compound & space group & system & functional & theoretical E_gap [eV] & measured \\
\hline
tetragonal YRu2Si2 & I4/mmm & cell parameters taken from LaRu2Si2 & optB88-vdW & 0.00 & - \\
cubic TaNbSi2 & Fm-3m & - & WC & 0.00 & - \\
rhombohedral GaScN2 & R-3m & - & DFT-LDA & 0.71 & - \\
Cu4Br3Cl & P-43m & - & HSEsol & 2.13 & - \\
NaCl-type KH & - & - & GGA-PBE & 3.43 & - \\
half-Heusler ZrCoAs & - & - & r²SCAN & 1.38 & - \\
ZnTe & - & - & HSE06@PBE & 2.19 & band gap = 2.25 eV (zinc blende) \\
O3-NaRhO2 & - & (0001) in-plane biaxial strain of -4.5% & HSE06@PBE & 3.31 & unstrained NaRhO2 (R-3m): band gap = 1.8 eV (298 K, UV-vis diffuse reflectance) \\
zinc-blende InP & F-43m & - & HSE & 1.32 & band gap = 1.41 eV \\
HfRh2In & Fm-3m & - & MS2 & 0.00 & - \\
orthorhombic WMoCSi & Pmm2 & - & vdW-DF2 & 0.00 & - \\
monoclinic NiCu2Al & P2/m & - & GGA-PBE & 0.00 & - \\
antifluorite K2Se & - & - & HSE06@PBE & 3.05 & - \\
In2AlN3 & P3m1 & on the lattice of Ga2AlN3 & HSE06+D3(BJ) & 2.01 & - \\
CaC2 & I4/mmm & +0.8% biaxial strain in the (100) plane & GGA-PBEsol & 1.05 & - \\
YPS4 & I-4 & on the lattice of InPS4 & RPBE & 2.24 & - \\
cubic Hf3TiN4 & Pm-3m & - & HSE & 0.00 & - \\
cubic Mg8PbGe3 & Pm-3m & - & GGA-PBEsol & 0.00 & - \\
zinc-blende SiGe & F-43m & - & GW (G₀W₀@PBEsol) & 0.99 & Si0.5Ge0.5 (alloy, amorphous): optical gap = 1.43 eV (film, hydrogenated a-Si,Ge:H, about 50 at.% Ge, magnetron sputtered, Tauc plot) \\
tetragonal Hf2TiZrN4 & I-4m2 & cell parameters taken from Hf2TiNbN4 & GGA-PBEsol & 0.00 & - \\
tetragonal ZrWAl6 & P4/mmm & - & GGA-PBE & 0.00 & - \\
tetragonal GaBAs2 & P-4m2 & - & TPSS & 0.48 & - \\
ScGaPAs & R3m & - & GW (G₀W₀@PBEsol) & 1.39 & - \\
tetragonal TiSb2 & I4/mcm & (001) in-plane biaxial strain of +1.5% & GGA-PBEsol & 0.00 & - \\